DFT results

MS-B86bl gives MnIrNiAl (space group Pmmm) (remark: doubtful: it relaxed to a cell whose proportions differ from the given one's by over 8%) a mean atomic volume of 13.0 Å^3/atom.

PET-OMat-S (machine-learned potential) predicts that RhPd (space group I41/amd) (+3% uniaxial strain along [001]) has a mean atomic volume of 14.8 Å^3/atom.

r2SCAN predicts that Mg3HgZn3O7 (space group R3m) has a mean atomic volume of 12.5 Å^3/atom.

MACE-MPA-0 (machine-learned potential) gives CoTl₂ (space group Fddd) a mean atomic volume of 20.7 Å^3/atom.

r2SCAN gives Cs₂Na₂HfSe₄ (space group C222) a mean atomic volume of 37.4 Å^3/atom.

r2SCAN predicts that Sn₃GeSi₁₀ (space group R3m) has a mean atomic volume of 23.2 Å^3/atom.

PBEsol gives Mg3Zn2STe4 (space group R3m) a mean atomic volume of 29.0 Å^3/atom.

PBEsol gives Co6PtGe4 (space group P3m1) a mean atomic volume of 12.8 Å^3/atom.

PET-MAD-S 1.6 (machine-learned potential) gives Sn₃Se₄ (space group C2/m) (pressurized to 4.5 GPa) a mean atomic volume of 25.4 Å^3/atom.

r²SCAN+D3(BJ) gives gamma-InSe (space group R3m) (-1% uniaxial strain along [1-100]) a mean atomic volume of 29.4 Å^3/atom.

PET-OMat-S (machine-learned potential) gives Co₂TaSi₂ (space group I4/mmm) a mean atomic volume of 12.8 Å^3/atom.

r²SCAN+rVV10 predicts that TiVS₃Se (space group Pm) has a mean atomic volume of 19.2 Å^3/atom.

PBEsol gives Hg₂STe (space group R3m) a mean atomic volume of 29.9 Å^3/atom.

PBEsol+SOC predicts that MgAu2SnSe4 (space group I-4) has a mean atomic volume of 26.4 Å^3/atom.

r²SCAN+rVV10 gives SiSb₄Te₇ (space group P3̄m1) ((0001) biaxial strain, ε = -1.2%) a mean atomic volume of 31.1 Å^3/atom.

r2SCAN predicts that ZrNb2Ti3Ge2Si (space group Amm2) (+2.4% biaxial strain in the (010) plane) has a mean atomic volume of 17.3 Å^3/atom.

As measured, Ca3SnO (Pm-3m) at ambient pressure has a volume of 22.59 Å³/atom (diffraction). r²SCAN50 gives antiperovskite Ca₃SnO (space group Pm3̄m) (pressurized to 0.5 GPa) a mean atomic volume of 22.1 Å^3/atom.

r2SCAN gives Nb4Ru5Cu (space group C2/m) a mean atomic volume of 15.3 Å^3/atom.

HSE12 predicts that Ti₂ZrRuN₄ (space group P6̄m2) (pressurized to 3 GPa) has a mean atomic volume of 10.2 Å^3/atom.

r2SCAN gives Ti2Co4Al3 (space group P-3m1) a mean atomic volume of 12.8 Å^3/atom.

SevenNet-l3i5 (machine-learned potential) gives Nb3CrN3 (space group Immm) a mean atomic volume of 11.4 Å^3/atom.

r2SCAN predicts that cabriite (Pd₂CuSn) (pressurized to 4 GPa) has a mean atomic volume of 15.0 Å^3/atom.

PBEsol gives Cr₃Al₄ (space group I4/mmm) a mean atomic volume of 13.2 Å^3/atom.

PET-MAD-S 1.6 (machine-learned potential) predicts that HgZn₄Te₅ (space group R3m) (+2% [0001] uniaxial strain) has a mean atomic volume of 30.2 Å^3/atom.